Formula, Symmetry, Case, Theory, Remark, Result, lab value
monoclinic strontium tungstate, "P2/c, no. 13", uniaxial strain ε = +3% along [001], DFT (PBEsol), -, unit cell dimension a 5.327 Å; cell parameter along the b axis 5.727 Å; unit-cell edge length c 5.492 Å; D_calc 6.674 g/cm3; nearest-neighbor distance averaged over all atoms 1.942 Å; minimum first-shell distance around O 1.786 Å, "unstrained SrWO4 (scheelite, I41/a): density = 6.354 g/cm³"
orthorhombic C2GeSi3, "Cmc21, no. 36", uniaxial strain ε = +1% along [100], HSE06 hybrid DFT, -, unit cell dimension a 10.12 Å; cell parameter along the b axis 5.750 Å; unit-cell edge length c 5.444 Å; D_calc 3.795 g/cm3; nearest-neighbor distance averaged over all atoms 1.988 Å; minimum first-shell distance around C 1.915 Å, -
Nb3GaN, Cmcm, -1.6% biaxial strain in the (001) plane, MACE-MPA-0 (machine-learned potential), -, energy relative to the unstrained structure 7.875 meV atom⁻¹; average in-plane stress (tensile positive) -5.726 GPa, -
trigonal Zr-Ti-Bi compound Zr3TiBi4, "P3m1, no. 156", -, rSCAN, -, average volume per atom 26.0 Å^3/atom, -
AuCu3-type Pd3Y, -, -, r2SCAN meta-GGA, -, "D_calc 9.834 g/cm3; nearest-neighbor distance averaged over all atoms 2.899 Å; unit cell dimension a 4.100 Å; ⟨dNN⟩ (Pd site, 12-fold coordination) 2.899 Å", a = 4.076 Å (ordered Cu3Au type)
tetragonal Al2As3Ga2N, "P-4m2, no. 115", -, SevenNet-l3i5 (machine-learned potential), -, heat of formation -0.26 eV/atom, -
orthorhombic Ca3CoMn2P6Ru3, "F222, no. 22", -, DFT (PBEsol), -, average volume per atom 15.0 Å^3/atom, -
monoclinic C29H23OP, "Cc, no. 9", external pressure of 1 GPa, rVV10, -, longest O–X distance (X = first-shell neighbor) 1.512 Å; relative volume change -6.087 %, -
rhombohedral Be4MgSSe4, "R3m, no. 160", "+3% biaxial strain in (10-10), no Poisson relaxation", r2SCAN meta-GGA, doubtful, electron effective mass 0.40 m0, -
Ag3Cu2NiBi2, R3m, -, r2SCAN meta-GGA, -, heat of formation 0.25 eV/atom, -
tetragonal Be4CdS2Se3, "I-4m2, no. 119", -, DFT (PBEsol), -, average volume per atom 17.6 Å^3/atom, -
hexagonal Ti2InN (titanium indium nitride), "P63/mmc, no. 194", +3% equibiaxial strain in (0001), TPSS, -, DOS near EF (about ±0.2 eV) 0.582 states/eV per atom, -
tetragonal Fe-Al compound Fe7Al, "I4/mmm, no. 139", -, DFT (PBEsol), -, heat of formation -0.09 eV/atom, -
tetragonal Li-In compound Li3In, "I4/mmm, no. 139", -, PET-OMat-S (machine-learned potential), -, Hill-averaged shear modulus GH 14.26 GPa; Hill-averaged Young's modulus 35.81 GPa; stiffness matrix element C11 50.58 GPa; stiffness matrix element C12 2.52 GPa; stiffness matrix element C13 20.05 GPa; stiffness matrix element C33 33.23 GPa, -
monoclinic C6H6O4, "P21, no. 4", external pressure of 2 GPa, r2SCANh, -, calculated minimum direct band gap 4.240 eV, -
Mg2CaBN3, P63/mmc, -, r2SCAN meta-GGA, without LO-TO splitting, ω_max(Γ) 1781 cm⁻¹, -
trigonal ruthenium disulfide, "P-3m1, no. 164", -, r2SCAN+D3(BJ), -, D_calc 5.506 g/cm3; nearest-neighbor distance averaged over all atoms 2.357 Å; unit cell dimension a 3.398 Å; unit-cell edge length c 4.981 Å; shortest Ru–X distance (X any atom) 2.357 Å, "RuS2 (laurite, Pa-3): density = 6.248 g/cm³ (X-ray density)"
tetragonal Sr4Au3Sb (strontium gold antimonide), "I4/mmm, no. 139", -, HSE06 hybrid DFT, -, average volume per atom 29.7 Å^3/atom, -
monoclinic TaWSe5 (tantalum tungsten selenide), "C2/c, no. 15", -, r2SCAN meta-GGA, -, DOS near EF (about ±0.4 eV) 0.581 states/eV per atom, -
HfPd6Ge6, P6/mmm, -, r2SCAN meta-GGA, -, "D_calc 9.844 g/cm3; nearest-neighbor distance averaged over all atoms 2.566 Å; unit cell dimension a 5.532 Å; unit-cell edge length c 7.975 Å; ⟨dNN⟩ (Pd site, 10-fold coordination) 2.699 Å", -
tetragonal CaMgSn2P4 (calcium magnesium tin phosphide), "I-4, no. 82", -, DFT (PBEsol), -, hole conductivity effective mass (directional harmonic mean) 0.359 m0, -
monoclinic Pt-Cu-Al compound Pt4CuAl3, "P2/m, no. 10", in the unit cell of Ag4CuAl3, HSE03, -, DOS near EF (about ±0.2 eV) 0.245 states/eV per atom, -
cubic Ba2UMnO6 (barium uranium manganese oxide), "Fm-3m, no. 225", -, r2SCAN meta-GGA, doubtful: the cell is unstable against strain in DFT, bulk modulus 117 GPa, -
C18H8B2N4O4, P-1, at 1 GPa, r2SCAN+D3(BJ), -, calculated minimum direct band gap 0.875 eV, -
Heusler Co2FeGe, "Fm-3m, no. 225", -1% equibiaxial strain in (110), SOGGA, "doubtful: the average over energy may be far from the value at the Fermi level itself, and can even change the other way", DOS near EF (about ±0.2 eV) 1.205 states/eV per atom, -
Mg2SiS4, P-3m1, -2% uniaxial strain along [11-20], r2SCAN+D3(BJ), -, hole conductivity effective mass (directional harmonic mean) 1.202 m0, -
monoclinic PtPd2NiGe4 (platinum palladium nickel germanide), "Pm, no. 6", uniaxial strain ε = +4.5% along [001], WC, -, DOS near EF (about ±0.2 eV) 0.345 states/eV per atom; energy relative to the unstrained structure 10.47 meV atom⁻¹; tension-positive uniaxial stress 4.346 GPa, -
tetragonal Ba4BrSbTe2, "I4/mmm, no. 139", -, PET-OMAD-S+D3(BJ) (machine-learned potential), -, stiffness matrix element C44 8.03 GPa; ν_VRH 0.283; longitudinal wave speed cL in a polycrystal 3.169 km/s; vt (polycrystal) 1.743 km/s; ΘD (elastic) 169.9 K, -
hexagonal AsFSe, "P63mc, no. 186", -, BLYP, doubtful: it relaxed to a cell whose proportions differ from the given one's by over 8%, average volume per atom 24.8 Å^3/atom, -
MnGa2Se4, I-4, spins 90° spiral, DFT (PBEsol), -, maximum atom-resolved spin moment 4.155 Bohr magnetons; relative total energy (ferromagnetic start = 0) -7.306 meV per Mn atom, "MnGa2Se4 (I-4): ordered moment = 4.8 μB (for Mn, neutron powder diffraction at 4.2 and 3 K)"
tetragonal Nb-Sn compound Nb4Sn3, "I4/mmm, no. 139", -, DFT (PBEsol), -, heat of formation -0.18 eV/atom, -
tetragonal Pt4Se (platinum selenide), "P-421c, no. 114", -, DFT (PBEsol), -, average volume per atom 15.8 Å^3/atom, -